## L12 TiRh3
B3LYP results
a-axis lattice constant: 3.856 angstrom
experimental value: a = 3.845 Å (AuCu3 type)

## orthorhombic ZrPt [Cmcm]
HSEsol results
a-axis lattice constant: 3.359 angstrom
lattice parameter b: 10.337 angstrom
lattice constant c: 4.275 angstrom

## L12 Pd3Pb
rVV10 results
a-axis lattice constant: 4.151 angstrom
experimental value: a = 4.01 Å (L1_2 (AuCu3 type))

## tetragonal Ba2Cu3O4Cl2 [I4/mmm]
r2SCAN+D4 results
a-axis lattice constant: 5.492 angstrom
lattice constant c: 13.949 angstrom
experimental value: a = 5.517, c = 13.808 Å (diffraction)

## chalcopyrite LiGaTe2
BLYP results
a-axis lattice constant: 6.513 angstrom
lattice constant c: 12.317 angstrom
experimental value: a = 6.338, c = 11.701 Å (chalcopyrite, 300 K, powder XRD)

## cubic Ce3Pd3Bi4 [I-43d]
rVV10 results
a-axis lattice constant: 10.162 angstrom
experimental value: a = 10.052 Å (X-ray diffraction)

## orthoferrite YFeO3
BLYP results
a-axis lattice constant: 5.704 angstrom
lattice parameter b: 7.741 angstrom
lattice constant c: 5.344 angstrom
experimental value: a = 5.576, b = 7.6, c = 5.28 Å (powder XRD, on the paper's own axes)

## monoclinic KEuGeS4 [P21]
DFT (r2SCAN) results
a-axis lattice constant: 6.669 angstrom
lattice parameter b: 6.751 angstrom
lattice constant c: 8.628 angstrom
crystallographic angle β: 107.30 °

## orthorhombic Ba3Ho2P4S16 [Pbcn]
LAK results
a-axis lattice constant: 19.446 angstrom
lattice parameter b: 10.400 angstrom
lattice constant c: 12.780 angstrom
experimental value: a = 19.088, b = 10.248, c = 12.565 Å (293 K, diffraction, on the paper's own axes)

## Cs3Sb2I9 [P-3m1]
r2SCAN+D3 results
a-axis lattice constant: 8.436 angstrom
lattice constant c: 10.409 angstrom
experimental value: a = 8.407, c = 10.399 Å (layered polymorph, 300 K, powder XRD)

## Cr2AlC MAX phase [P63/mmc]
DFT (LDA) results
a-axis lattice constant: 2.790 angstrom
lattice constant c: 12.477 angstrom
experimental value: a = 2.86, c = 12.82 Å (H phase)

## monoclinic KB3O5 [P21/c]
DFT-PBEsol results
a-axis lattice constant: 9.331 angstrom
lattice parameter b: 6.668 angstrom
lattice constant c: 21.142 angstrom
crystallographic angle β: 94.14 °

## FeB-type YNi
rev-vdW-DF2 results
a-axis lattice constant: 7.025 angstrom
lattice parameter b: 4.162 angstrom
lattice constant c: 5.401 angstrom
experimental value: a = 7.156, b = 4.124, c = 5.515 Å (diffraction, on the paper's own axes)

## hexagonal Nd3Ni13B2 [P6/mmm]
vdW-DF-cx results
a-axis lattice constant: 4.967 angstrom
lattice constant c: 10.834 angstrom
experimental value: a = 5.005, c = 10.904 Å (diffraction)

## tetragonal AuI [P42/ncm]
optB88-vdW results
a-axis lattice constant: 4.349 angstrom
lattice constant c: 13.989 angstrom
experimental value: a = 4.35, c = 13.73 Å (diffraction)

## NaBO2 [R-3c]
r2SCANh results
a-axis lattice constant: 11.833 angstrom
lattice constant c: 6.340 angstrom
experimental value: a = 11.925, c = 6.439 Å (X-ray diffraction)

## monoclinic Ba6SbB3S12 [P21/c]
BLYP results
remark: it relaxed far from the starting structure
a-axis lattice constant: 13.420 angstrom
lattice parameter b: 21.725 angstrom
lattice constant c: 8.861 angstrom
crystallographic angle β: 102.71 °

## rhombohedral BiSbTeSe2 [R3m]
r2SCAN+D4 results
a-axis lattice constant: 4.177 angstrom
lattice constant c: 30.013 angstrom
experimental value: a = 4.16, c = 29.41 Å (powder XRD of crushed crystals)

## tetragonal ScAu2 [I4/mmm]
DFT-PBE results
a-axis lattice constant: 3.568 angstrom
lattice constant c: 8.819 angstrom
experimental value: a = 3.508, c = 8.725 Å (MoSi2 type)

## cubic CoSe2 [Pa-3]
r2SCAN+D4 results
a-axis lattice constant: 5.855 angstrom
experimental value: a = 5.857 Å (pyrite)

## strontiofluorite (SrF2)
rev-vdW-DF2 results
a-axis lattice constant: 5.808 angstrom
experimental value: a = 5.8 Å

## Ta4AlC3 MAX phase
HSE06+D3 results
a-axis lattice constant: 3.088 angstrom
lattice constant c: 23.817 angstrom
experimental value: a = 3.08, c = 23.7 Å (MAX phase)

## hexagonal Lu5Sn3 [P63/mcm]
DFT-PBE results
a-axis lattice constant: 8.772 angstrom
lattice constant c: 6.389 angstrom

## sillenite Bi12TiO20
DFT (r2SCAN) results
a-axis lattice constant: 10.221 angstrom
experimental value: a = 10.188 Å (X-ray diffraction)

## rock-salt LaTe [Fm-3m]
DFT (r2SCAN) results
a-axis lattice constant: 6.493 angstrom
experimental value: a = 6.41 Å (rock-salt)

## Fe2P-type Pd2Si
LAK results
a-axis lattice constant: 6.559 angstrom
lattice constant c: 3.569 angstrom
experimental value: a = 6.493 Å (Fe2P type)

## brownmillerite-type Sr2Co2O5 [Ima2]
vdW-DF3-opt2 results
a-axis lattice constant: 16.187 angstrom
lattice parameter b: 5.378 angstrom
lattice constant c: 5.315 angstrom
experimental value: a = 5.47, b = 5.574, c = 15.745 Å (brownmillerite, on the paper's own axes)

## Ni3V2O8 [Cmce]
vdW-DF-cx results
a-axis lattice constant: 5.832 angstrom
lattice parameter b: 11.347 angstrom
lattice constant c: 8.144 angstrom
experimental value: a = 5.906, b = 11.38, c = 8.24 Å (diffraction, on the paper's own axes)

## spinel-type K2Hg(CN)4
vdW-DF2 results
a-axis lattice constant: 12.999 angstrom
experimental value: a = 12.786 Å (cubic)

## Pd2Ga [Pnma]
BEEF-vdW results
a-axis lattice constant: 5.648 angstrom
lattice parameter b: 4.130 angstrom
lattice constant c: 7.943 angstrom
experimental value: a = 5.493, b = 4.064, c = 7.814 Å (diffraction, on the paper's own axes)

## rhombohedral TiF3 [R-3c]
HSE06+D3 results
a-axis lattice constant: 5.205 angstrom
lattice constant c: 13.870 angstrom
experimental value: a = 5.426, c = 13.634 Å (VF3 type)

## zinc-blende AgI
BLYP results
a-axis lattice constant: 6.817 angstrom
experimental value: a = 6.495 Å (miersite, sphalerite type, 298 K, X-ray diffraction)